First-principles data

r²SCAN gives BaAg3Cd2 (Cmmm) an average volume per atom of 24.1 Å^3/atom.

HSE gives K$_2$MgZnF$_6$ (P4/mmm) a calculated band gap of 7.72 eV.

GGA-PBEsol gives Zr$_5$Sb$_3$Se (P6$_3$/mcm) an E$_{form}$ of -0.94 eV/atom.

r²SCAN+rVV10 gives Ag$_8$In$_7$IrTe$_8$Se$_8$ (110) (C2) (remark: perhaps lowered by a distortion) a surface energy per unit area of 0.49 J m-2.

r²SCAN predicts that the (11-22) surface of Nd5Ge3N (P63/mcm) has a workfunction of 3.06 eV.

r²SCANh predicts that NaAg$_7$B$_{24}$O$_{40}$ (P1) has a calculated band gap of 3.81 eV.

r²SCAN gives Zr$_{13}$Zn$_2$ (P-1) a net magnetic moment μ of 0.00 Bohr magnetons per atom.

HSE predicts that ordered InAs$_{0.5}$P$_{0.5}$ (P-4m2) has a calculated band gap of 0.83 eV.

r²SCAN gives BaZrF6 (Cmme) (face: (0 2 1)) a minimum surface energy among terminations of the (021) plane of 0.55 J m-2.

r²SCAN+rVV10 predicts that Sr$_2$AlGe$_3$ (Pnma) has a theoretical density of 4.59 g/cc, an energy relative to the most stable decomposition products of 9 meV atom⁻¹, a cohesive energy of the solid of 3.90 eV/atom and a Fermi-level density of states of 0.22 per eV per atom.

r²SCAN+rVV10 predicts that LuIn$_7$Se$_{20}$ (10-1) (Cm) (remark: may be polar) has a surface energy per unit area of 0.22 J m-2.

r²SCAN+rVV10 gives niobium(II) oxide (Pm-3m) a modulus of rigidity of 161 GPa and a modulus of elasticity in tension of 402 GPa.

r²SCAN predicts that MgAl (P4/mmm) has a net magnetic moment μ of 0.00 Bohr magnetons per atom.

r²SCAN predicts that V2CdC (P63/mmc) (remark: the magnetic order is undecided) has a net magnetic moment μ of 0.05 Bohr magnetons per atom.

RPBE predicts that TiW$_3$ (001) (Immm) (slab: large) has a DFT (RPBE) adsorption energy for H* of -0.95 eV, a DFT (RPBE) adsorption energy for S* of -3.08 eV and a difference in energy of adsorption (H minus S) at the GGA-RPBE level of 2.13 eV.

r²SCAN predicts that DyRh3Si2 (P6/mmm) (remark: 4f moments left out) has a net magnetic moment μ of 0.00 Bohr magnetons per atom.

r²SCAN gives Ba$_5$Nb$_5$O$_{17}$ (Immm) a net magnetic moment μ of 0.00 Bohr magnetons per atom.

r²SCAN predicts that Hf$_4$CoGe (P4/mcc) has an E$_{form}$ of -0.43 eV/atom.

HSE gives Ag6HgSiSe6 (Pmn21) a calculated min. direct gap of 1.00 eV and a calculated band-gap energy (incl. SOC) of 0.98 eV. Experimentally, Ag6HgSiSe6 (orthorhombic γ-phase) has a band gap of 1.0 eV.

r²SCAN predicts that V$_3$Cr$_4$ (R3m) has an average volume per atom of 12.7 Å^3/atom.

r²SCAN+rVV10 gives CdC$_6$O$_4$N$_2$H$_2$ (P2$_1$/c) an average volume per atom of 10.8 Å^3/atom. As measured, CdC6O4N2H2 (P21/c) has a volume of 11.25 Å³/atom (298 K, diffraction).

HSE predicts that 10H-carborundum (P3m1) has a net magnetic moment μ of 0.00 Bohr magnetons per atom.

r²SCAN+U gives ferrous oxide (Immm) (remark: the magnetic order is undecided) a net magnetic moment μ of 0.00 Bohr magnetons per atom.

r²SCAN gives Ti$_3$Co$_4$Ga (P4/mmm) a net magnetic moment μ of 0.37 Bohr magnetons per atom.

r²SCAN gives SrHf$_4$Se$_8$ (R-3m) an E$_{form}$ of -1.65 eV/atom.

r²SCAN's harmonic phonons gives zircon (ZrSiO$_4$) a band gap shift due to zero-point motion in a fixed cell, with phonons from r2SCAN of -629 meV and a fixed-cell band-gap renormalisation at 300 K using r2SCAN phonons of -703 meV.

r²SCAN predicts that SnVO$_4$ (100) (I4$_1$md) has an ionization potential of 5.38 eV.

r²SCAN gives Lu$_3$S$_4$ (I4/mmm) an average volume per atom of 21.8 Å^3/atom.

r²SCAN gives Hf$_3$CdN (221) (Pm-3m) a surface energy per unit area of 2.00 J m-2.

r²SCAN+rVV10 predicts that HoAgTeS (11-20) (P3m1) (remark: 4f levels left out) has a CBM depth below vacuum (semi-local functional) of 3.14 eV and an ionization potential (semilocal DFT) of 4.75 eV.

r²SCAN gives Hf$_{18}$Cu$_{24}$Si$_{12}$C (Amm2) (nonmagnetic calculation) an E$_{form}$ of -0.51 eV/atom.

HSE gives Ca$_2$Al$_2$Te$_2$S$_3$ (P-3m1) a calculated min. direct gap of 3.46 eV and a calculated band-gap energy (incl. SOC) of 2.91 eV.